Q: What does HSE06@PBE give for ordered Ge1.5Si1.5N4 [C2] (-3% biaxial strain in the (100) plane)?
A: The calculated lowest direct band-gap energy E_dir is 4.617 eV.

Q: What does SevenNet-l3i5 (machine-learned potential) give for C54 TiSi2 [Fddd] (at 4 GPa)?
A: The volume per atom is 13.8 Å3/atom.
When TiSi2 (Fddd) at ambient pressure is measured, the volume is 14.14 Å³/atom (diffraction).

Q: What does DFT-PBE give for S [P3_121]?
A: The lowest optical-branch frequency at the BZ center (negative for an imaginary mode) is 57.18 cm^-1.

Task: estimate the DFT-PBEsol result for Sc4InN5 [C2/m].
Answer: volume per atom 11.5 Å3/atom

Task: estimate the DFT (LDA) result for GeSb2Se4 [R3m].
Answer: volume per atom 24.4 Å3/atom

Q: What does HSE06@PBE give for h-BN [P63/mmc] (+1% uniaxial strain along [11-20])?
A: The calculated lowest direct band-gap energy E_dir is 4.829 eV.
In experiments on BN (hexagonal (layered), P63/mmc), the smallest direct gap is 6.42 eV (film, 300 K, photocurrent excitation spectroscopy).

Task: estimate the DFT-PBEsol result for cubic double perovskite OsCaBa2O6 (-0.5% biaxial strain in the (111) plane) (remark: not the ground state).
Answer: volume per atom 14.3 Å3/atom
In experiments on unstrained OsCaBa2O6 (Fm-3m), the volume is 14.60 Å³/atom (diffraction).

Q: What does DFT-PBEsol give for NiCoRu2Si8 [Cm]?
A: The DOS near E_F (about ±0.4 eV) is 0.295 states/eV per atom.